Direct gap: theory against experiment

orthorhombic SiP2 (Pnma): lab: 2.26 eV (smallest direct gap, orthorhombic layered, polarisation-resolved reflectance contrast) | calculated: DFT-HSE06 2.09 eV; EV93 1.55 eV; PBEsol+D3(BJ) 1.20 eV; DFT (LDA) 1.17 eV; DFT-r2SCAN 1.62 eV; r²SCAN+rVV10 1.53 eV; HISS 2.34 eV; r²SCAN+D3(BJ) 1.53 eV
Pb3P2S8 (P213): lab: 2.6 eV (smallest direct gap, cubic) | calculated: r²SCAN+rVV10 2.49 eV; DFT-HSE06 3.03 eV
defect chalcopyrite CdIn2Se4: lab: 1.49 eV (smallest direct gap, β, absorption edge) | calculated: DFT-PBE 0.95 eV; PBE0 2.30 eV; DFT-PBEsol 0.85 eV; DFT-HSE06 1.85 eV; DFT (LDA) 0.74 eV; WC 0.89 eV; DFT-r2SCAN 1.45 eV; AM05 1.02 eV
CdI2-type SnSe2: lab: 1.62 eV (smallest direct gap, CdI2 type, single crystal, 300 K, forbidden direct transitions, optical absorption edge); 1.97 eV (smallest direct gap, CdI2 type, single crystal, 77 K, allowed direct transitions, optical absorption edge) | calculated: PBE0 2.11 eV; GW (G0W0 from PBEsol) 1.27 eV; DFT-PBE 0.81 eV; GW (G0W0 from r²SCAN) 1.96 eV; DFT-HSE06 1.57 eV; DFT-PBEsol 0.73 eV; GW (G0W0 from HSE06) 2.07 eV; GW (G0W0 from LDA) 1.23 eV